* LaAlTe2 (Pm), Bi substituting for Te (next to 1 Al), 1 in 12: AM05 calculated max. energy gap near E_F 0.211 eV, calculated HOMO-LUMO gap 0.000 eV
* MgCd3S2Se2 (Amm2), tellurium incorporated on the selenium sublattice, 1 out of 8: N12 calculated max. energy gap near E_F 1.081 eV, calculated HOMO-LUMO gap 1.081 eV
* double perovskite Ca2NiWO6, platinum incorporated on the nickel sublattice, 1 out of 4: DD-r2SCANH calculated max. energy gap near E_F 2.054 eV, calculated HOMO-LUMO gap 2.054 eV, total magnetization of the cell 6 μ_B, highest spin magnetic moment among all atomic sites 1.762 μ_B
* MgTiIrAl (F-43m), thallium incorporated on the aluminum sublattice, 6.25% Tl doping: DFT (r2SCAN) calculated max. energy gap near E_F 1.071 eV, calculated HOMO-LUMO gap 1.071 eV
* Li2O (Fm-3m), ruthenium incorporated on the lithium sublattice, 1 out of 32: PBEsol+U+SOC (remark: doubtful) calculated max. energy gap near E_F 1.722 eV [measured: undoped Li2O (Fm-3m): optical gap 6.6 eV (optical absorption)]
* ZrGeO4 (I41/a), gallium incorporated on the zirconium sublattice, 1 out of 8: hybrid DFT (HSE06) (remark: doubtful: a hybrid seldom loses a moment, so this one has probably kept a false state from its start) calculated max. energy gap near E_F 5.238 eV, calculated HOMO-LUMO gap 0.000 eV, total magnetization of the cell 0.000 μ_B, highest spin magnetic moment among all atomic sites 0.000 μ_B
* CsTiTe2 (C2/c), neutral Cs interstitial, 32-atom cell: CAM-B3LYP (remark: doubtful) calculated max. energy gap near E_F 4.387 eV, calculated HOMO-LUMO gap 4.387 eV
* CsMg2Cd2As3 (Pmmm), gallium incorporated on the cadmium sublattice, 1 out of 8: hybrid DFT (HSE06) calculated max. energy gap near E_F 0.756 eV, calculated HOMO-LUMO gap 0.000 eV
* trirutile-type MgTa2O6, gold incorporated on the magnesium sublattice, 1 out of 4: hybrid DFT (HSE06) (remark: doubtful: a hybrid seldom loses a moment, so this one has probably kept a false state from its start) calculated max. energy gap near E_F 1.534 eV, calculated HOMO-LUMO gap 0.000 eV, total magnetization of the cell 0.000 μ_B, highest spin magnetic moment among all atomic sites 0.000 μ_B [measured: undoped MgTa2O6 (P42/mnm): band gap 4.28 eV (absorption edge in optical transmission)]
* Hf5Se7Te3 (Cm), neutral tellurium monovacancy (site 1 of 3), supercell size: 30 atoms: r2SCAN+D3(BJ) calculated max. energy gap near E_F 0.722 eV, calculated HOMO-LUMO gap 0.000 eV
* Sc2C3N6 (R-3c), boron incorporated on the carbon sublattice, 1 out of 12: DD-RSH-CAM calculated max. energy gap near E_F 3.284 eV, calculated HOMO-LUMO gap 2.586 eV, total magnetization of the cell 1 μ_B, highest spin magnetic moment among all atomic sites 0.283 μ_B
* Sc4In2AlN7 (Cm), neutral scandium monovacancy (site 4 of 4), supercell size: 42 atoms: hybrid DFT (HSE06) calculated max. energy gap near E_F 2.367 eV, calculated HOMO-LUMO gap 0.000 eV
* Li4MoO5 (P-1), selenium incorporated on the oxygen sublattice (site 1 of 5), 1 out of 20: HISS calculated max. energy gap near E_F 3.001 eV, calculated HOMO-LUMO gap 3.001 eV
* SrAlSiN3 (P21), neutral Si vacancy, 48-atom cell: GAM (remark: doubtful: the moment doesn't fit the electron count, so bands are partly filled on this k-mesh) calculated max. energy gap near E_F 2.652 eV, calculated HOMO-LUMO gap 0.000 eV
* CuSiO3 (Pmma), platinum incorporated on the copper sublattice, 1 out of 6: hybrid DFT (HSE06) (remark: not the ground state; doubtful) calculated max. energy gap near E_F 3.157 eV [measured: undoped CuSiO3 (dehydrated dioptase, R-3): band gap 3.52 eV (powder, 300 K, UV-VIS reflectance)]
* chalcopyrite CdSiAs2, scandium incorporated on the cadmium sublattice, 1 out of 8: DFT (r2SCAN) (remark: doubtful: the moment doesn't fit the electron count, so bands are partly filled on this k-mesh) calculated max. energy gap near E_F 1.209 eV, calculated HOMO-LUMO gap 0.000 eV [measured: undoped CdSiAs2 (chalcopyrite, I-42d): band gap 1.55 eV]